Simulation summary

Within HSE06 hybrid DFT, MnP2S6 in C2 is found to have a calculated smallest valence-to-conduction band separation at the same k-point of 1.30 eV.
BaMgO6SrW in F-43m was studied in HSE06 hybrid DFT, where its calculated smallest valence-to-conduction band separation at the same k-point equals 4.40 eV, its calculated E_g^SOC equals 4.32 eV and its calculated smallest direct gap including spin–orbit coupling (SOC) equals 4.39 eV.
Within HSE06 hybrid DFT, CdCl6NpTl in P-31c is found to have a calculated smallest valence-to-conduction band separation at the same k-point of 3.36 eV.
Cl6Cs2Cu2Pb in C2/m was studied in HSE06 hybrid DFT, where its calculated smallest valence-to-conduction band separation at the same k-point equals 3.46 eV, its calculated E_g^SOC equals 2.92 eV and its calculated smallest direct gap including spin–orbit coupling (SOC) equals 3.11 eV.
EuKNaO5Ta in P4/nmm was studied in HSE06 hybrid DFT, where its calculated smallest valence-to-conduction band separation at the same k-point equals 3.58 eV.
Within HSE06 hybrid DFT, C24H28B2N16O2Sr in P-1 is found to have a calculated smallest valence-to-conduction band separation at the same k-point of 5.53 eV and a calculated E_g^SOC of 5.50 eV.
B4Bi2CaO10 in P-1 was studied in HSE06 hybrid DFT, where its calculated smallest valence-to-conduction band separation at the same k-point equals 4.91 eV, its calculated E_g^SOC equals 4.22 eV and its calculated smallest direct gap including spin–orbit coupling (SOC) equals 4.30 eV.
β-antimony tetroxide was studied in HSE06 hybrid DFT, where its calculated smallest valence-to-conduction band separation at the same k-point equals 3.58 eV, its calculated E_g^SOC equals 3.50 eV and its calculated smallest direct gap including spin–orbit coupling (SOC) equals 3.57 eV. As measured, SbO2 (Pna21) has a band gap of 3.26 eV (powder, UV-vis absorption at room temperature).